DFT results

ordered Sn<sub>0.25</sub>Si<sub>0.25</sub>Ge<sub>0.5</sub> (space group Cm, No. 8), +2% uniaxial strain parallel to [100]
functional: DFT-PBE
remark: doubtful: so small a gap may close between the k-points
computed band gap: 0.04 eV

ordered CoGe<sub>0.5</sub>Si<sub>0.5</sub> (space group P4/mmm, No. 123)
functional: DFT-PBEsol
volume: 11.2 Å³/atom

GeO<sub>4</sub>Ti (space group Cmmm, No. 65)
functional: PET-MAD-S 1.6 (machine-learned potential)
remark: without LO-TO splitting
top optical phonon: 810 cm-1

ordered MnZr<sub>0.5</sub>Ti<sub>0.5</sub>O<sub>3</sub> (space group R3, No. 146), +0.5% uniaxial strain parallel to [1-100]
functional: DFT-PBEsol
remark: doubtful
mean electron mass: 2.18 m_e

Heusler VNi2Sn (space group Fm-3m)
functional: WC
net moment: 0.16 μB/atom

disilicon dinitride oxide (space group Cmc2<sub>1</sub>, No. 36), biaxially strained by +3% in the (001) plane
functional: HSE06@PBE
computed band gap: 6.07 eV

NbSe<sub>4</sub>Ti (space group Cmmm, No. 65)
functional: MACE-MPA-0 (machine-learned potential)
remark: without LO-TO splitting
top optical phonon: 245 cm-1

AlSb (space group F-43m), +1.6% uniaxial strain along [110], other dimensions held
functional: PET-MAD-S 1.6 (machine-learned potential)
remark: without LO-TO splitting
top optical phonon: 302 cm-1
observed: unstrained AlSb (F-43m): highest zone-centre phonon = 319 cm⁻¹ (infrared reststrahlen reflectivity)